Computed values

| Formula | Space group | System | Method | Remark | Result | measured |
|---|---|---|---|---|---|---|
| Hf2TaS3Se3 | No. 146 | two-dimensional structure, 2 layers | r²SCAN+rVV10 | - | density of states within about 0.2 eV of the Fermi level 0.417 states/eV per atom | - |
| Co4InO8 | F-43m | (001) surface, 8.1 Å film | PET-OMat-S (machine-learned potential) | - | surface energy 0.63 J/m² | - |
| Pb3SnSe4(110) surface | No. 123 | 15.1 Å film | r2SCAN meta-GGA | - | ionization potential 4.20 eV | - |
| Sc10Ge4N3 | No. 139 | neutral Ge-site vacancy (12-fold site), 34-atom cell | DFT-LDA | - | density of states within about 0.4 eV of the Fermi level 0.708 states/eV per atom | - |
| D019 Mg3Y | - | neutral H in an interstitial position, 24-atom cell | v2-sregTM | - | density of states within about 0.4 eV of the Fermi level 0.685 states/eV per atom | - |
| BaNi3Zn2 | No. 191 | Ga replacing Zn, 8.33% Ga | OFR2 | - | density of states within about 0.4 eV of the Fermi level 0.505 states/eV per atom | - |
| Ir2PdGa3(110) surface | No. 123 | 8.2 Å film | r2SCAN meta-GGA | - | theoretical band gap 0.00 eV | - |
| BaPt4Al6 | No. 187 | neutral Al antisite on the Pt site (9-fold site), 33-atom cell | r2SCAN meta-GGA | - | density of states within about 0.4 eV of the Fermi level 0.308 states/eV per atom | - |
| HfSnS2Te2 | No. 10 | - | SOGGA | doubtful: it includes the strain energy of another functional's geometry | energy of formation -0.63 eV per atom | - |
| K2TiF5 | No. 71 | - | DFT (PBEsol) | - | energy of formation -3.13 eV per atom | - |
| Co2AgAl4 | R-3m | (11-20) surface, 7.0 Å film | r2SCAN meta-GGA | doubtful: it includes the strain energy of another functional's geometry | surface energy 1.47 J/m² | - |
| BaPo | Fm-3m | (110) surface, 7.5 Å film | SCAN+rVV10 | doubtful: it includes the strain energy of another functional's geometry | surface energy 0.64 J/m² | - |
| SnGeS2Se2 | P3m1 | neutral Se-on-S antisite (next to 3 Ge), 24-atom cell | GW (G0W0@r²SCAN) | - | theoretical widest gap near the Fermi level 0.832 eV; theoretical gap between filled and empty levels 0.832 eV | - |
| scheelite LuVO4(101) surface | - | 13.5 Å film | HSE06 hybrid DFT | - | theoretical smallest direct gap 4.542 eV | LuVO4 (I41/amd): optical gap 3.76 eV (at an unstated temperature, by optical absorption, on a single crystal) |
| HfTiN2(11-20) surface | No. 166 | 4.6 Å film | optB88-vdW | - | density of states within about 0.2 eV of the Fermi level 0.621 states/eV per atom | - |
| CdZn3S3Te(010) surface | No. 8 | 5.9 Å film | HSE12s | - | ionization potential 6.34 eV | - |
| Pu2Ni2In(100) surface | No. 127 | 7.1 Å film | HSE06 hybrid DFT | not the ground state | theoretical band gap 0.00 eV | - |
| YIrGe | No. 62 | neutral Ir-site vacancy, 24-atom cell | r²SCAN+SOC | - | density of states within about 0.4 eV of the Fermi level 0.435 states/eV per atom | - |
| geikielite (MgTiO3) | R-3 | Ga substituting for Mg, 1 in 8 | DD-r²SCANH | - | theoretical widest gap near the Fermi level 4.863 eV; theoretical gap between filled and empty levels 0.670 eV; net spin moment of the cell 1 μB; largest spin moment on one atom 0.143 μB | undoped MgTiO3 (R-3): band gap 3.7 eV (298 K) |
| InAl2PAs2 | No. 156 | Si replacing Al (site 4 of 4), 1 in 16 | optB88-vdW | doubtful: the moment doesn't fit the electron count, so bands are partly filled on this k-mesh | net spin moment of the cell 0.555 μB; largest spin moment on one atom 0.070 μB | - |
| BaSnF6(001) surface | No. 225 | 13.6 Å film | DFT-LDA | - | ionization potential 8.98 eV | - |
| CaLa5S8 | No. 82 | Sr replacing La (site 1 of 2), 1 in 10 | DFT (PBEsol) | - | density of states within about 0.4 eV of the Fermi level 0.461 states/eV per atom | - |
| TaNbW2S8 | No. 187 | neutral Ta-site vacancy, 48-atom cell | rVV10 | - | density of states within about 0.4 eV of the Fermi level 0.343 states/eV per atom | - |
| MnPd3Al4 | P4/mmm | (110) surface, 10.5 Å film | HSE12 | - | density of states within about 0.2 eV of the Fermi level 0.281 states/eV per atom; spin polarisation near the Fermi level -10.53 %; largest spin moment on one atom 4.015 μB | - |